First-principles data

| formula | space group | case | functional | remark | result | expt. |
|---|---|---|---|---|---|---|
| Ba2FeTeO6 | I4/mmm | - | PBEsol | - | volume per atom 14 Å³/atom | - |
| Sn3SSeTe | I4mm | +2% biaxial strain in the (100) plane | PBEsol | - | elastic strain energy 4.167 meV atom⁻¹; direction-averaged in-plane stress σip (positive for tension) 1.191 GPa | - |
| CuMnVO4 | Cmcm | - | r²SCAN | - | largest atomic spin magnetic moment 4.490 Bohr magnetons | - |
| tetragonal SiS2 | - | -1.5% biaxial strain in the (001) plane | PBE+D3(BJ) | - | lowest optical-branch frequency at the BZ center (negative for an imaginary mode) 134.5 cm-1 | - |
| SrAl2TiO6 | P4/mmm | - | r²SCAN+rVV10 | - | reciprocal of the direction-averaged inverse hole effective mass 0.668 m0 | - |
| Ta3Al5 | Pmmm | +1.2% biaxial strain in the (010) plane | MACE-MPA-0 (machine-learned potential) | - | volume per atom 16 Å³/atom | - |
| PbPdCo2O4 | P2/m | +1.5% uniaxial strain along [010] | PBEsol | - | volume per atom 11 Å³/atom | - |
| PbCo2TiO6 | R3 | - | PBEsol | - | magnetization M 0.3 μB/atom | - |
| Zr2Nb2WC5 | R-3m | - | PBE | - | heat of formation -0.6 eV per atom | - |
| HfPd5 | F-43m | - | PET-OMat-S (machine-learned potential) | without LO-TO splitting | highest Γ-point phonon frequency 337 cm-1 | - |
| AgAuCu3Al5 | Cm | -3% biaxial strain in the (100) plane, other dimensions held | PET-OMat-S (machine-learned potential) | - | elastic strain energy 22.15 meV atom⁻¹; direction-averaged in-plane stress σip (positive for tension) -8.263 GPa | - |
| PrBi2O4I | P4/mmm | +1% uniaxial strain along [100] | SevenNet-l3i5 (machine-learned potential) | - | volume per atom 20 Å³/atom | unstrained PrBi2O4I (P4/mmm): volume 18.94 Å³/atom (diffraction) |
| CePdSn | F-43m | - | MACE-MPA-0 (machine-learned potential) | - | lowest optical-branch frequency at the BZ center (negative for an imaginary mode) 93.01 cm-1 | - |
| FeCl2 | P4_2/mnm | -0.8% biaxial strain in the (001) plane | PET-OMat-S (machine-learned potential) | not the ground state | elastic strain energy 0.420 meV atom⁻¹; direction-averaged in-plane stress σip (positive for tension) -0.404 GPa | - |
| Mo5Al3 | I4/mcm | - | PBE | - | computed electronic band gap 0.0 eV | - |
| In4PAs2Sb | Pm | +1.5% biaxial strain in the (001) plane, other dimensions held | PBEsol | - | elastic strain energy 4.924 meV atom⁻¹; direction-averaged in-plane stress σip (positive for tension) 1.781 GPa | - |
| Sr2TiPbO6 | P4/mmm | at 7.5 GPa | LDA+U | - | computed electronic band gap 1.4 eV | - |
| Ca2MnCr3O9 | P2_1/m | - | PBE+U | - | magnetization M 0.7 μB/atom | - |
| diamond (C) | - | -2% biaxial strain in the (001) plane | HSE06@PBE | - | computed smallest direct gap 6.809 eV | unstrained C (diamond, Fd-3m): smallest direct gap 7.35 eV |
| CoFe | P-6m2 | -1% biaxial strain in the (0001) plane | r²SCAN | - | near-Fermi-level density of states (DOS, window half-width ≈ 0.2 eV) 0.957 states/eV per atom; mean carrier speed at the Fermi energy 3.334 10⁵ m/s; near-EF spin polarization -73.24 %; largest atomic spin magnetic moment 2.781 Bohr magnetons; elastic strain energy 3.464 meV atom⁻¹; direction-averaged in-plane stress σip (positive for tension) -4.954 GPa | unstrained CoFe (Pm-3m): ordered moment 2.8 μB (for Fe, ordered alloy, approximate, neutron diffraction and magnetization) |
| SrNi5P3 | Cmcm | - | PBE | - | magnetization M 0.0 μB/atom | - |
| cubic BaZrO3 | - | started as P4mm | PBE | - | K0 149 GPa | - |
| MnFe2PdB2 | Cmm2 | +3% biaxial strain in the (100) plane, other dimensions held | PET-OMat-S (machine-learned potential) | - | elastic strain energy 23.37 meV atom⁻¹; direction-averaged in-plane stress σip (positive for tension) 12.15 GPa | - |
| ZrV2W3 | Cmmm | on the lattice of TaV2W3 | PBEsol | - | near-Fermi-level density of states (DOS, window half-width ≈ 0.2 eV) 0.918 states/eV per atom | - |
| Fe2Co3Pt3 | P4mm | - | r²SCAN | - | near-Fermi-level density of states (DOS, window half-width ≈ 0.2 eV) 0.576 states/eV per atom; near-EF spin polarization -48.92 %; largest atomic spin magnetic moment 3.187 Bohr magnetons | - |
| Co4Ti3Al | Im-3m | - | MACE-MPA-0 (machine-learned potential) | - | heat of formation -0.5 eV per atom | - |
| AlTaO4 | Pbcn | -1% biaxial strain in the (001) plane | HSE06 | - | computed smallest direct gap 4.963 eV | - |
| Li4OI2 | - | nanosheet | LDA | - | CBM depth below vacuum 1.9 eV | - |
| HfSi2O6 | C222 | - | vdW-DF-cx | - | volume per atom 17 Å³/atom | - |
| Ga2AlN3 | P6_3mc | - | PBE | - | lowest optical-branch frequency at the BZ center (negative for an imaginary mode) 79.25 cm-1 | - |
| Hf2N | P4_2/mnm | +2.4% biaxial strain in the (001) plane | SevenNet-l3i5 (machine-learned potential) | - | elastic strain energy 15.01 meV atom⁻¹; direction-averaged in-plane stress σip (positive for tension) 6.281 GPa | - |
| AuAlO2 | P4/mmm | - | PBE+D3(BJ) | - | volume per atom 13 Å³/atom | - |